{"formula": "vanadium(III) oxychloride", "sg": "Pmmn", "case": "at the r2SCAN+U+rVV10 geometry", "xc": "G₀W₀@r2SCAN+U", "theoretical minimum vertical gap between the valence and conduction bands [eV]": 2.60, "lab value": "band gap 2.0 eV (orthorhombic layered oxyhalide (FeOCl type), optical absorption)"}
{"formula": "paraelectric antimony sulfoiodide", "sg": "Pnma", "xc": "HSE06+D3", "theoretical minimum vertical gap between the valence and conduction bands [eV]": 2.32, "lab value": "smallest direct gap 1.88 eV (paraelectric, along c, 298 K, E parallel to c, absorption edge)"}
{"formula": "Cs2CuNbSe4", "sg": "Fddd", "case": "using the r2SCAN-rVV10 relaxed structure", "xc": "an optimally tuned hybrid with spin-orbit coupling", "theoretical minimum vertical gap between the valence and conduction bands [eV]": 3.57}
{"formula": "CsB3O5", "sg": "P212121", "case": "on the r2SCAN structure", "xc": "HISS", "theoretical minimum vertical gap between the valence and conduction bands [eV]": 8.16, "lab value": "optical gap 7.42 eV (absorption edge)"}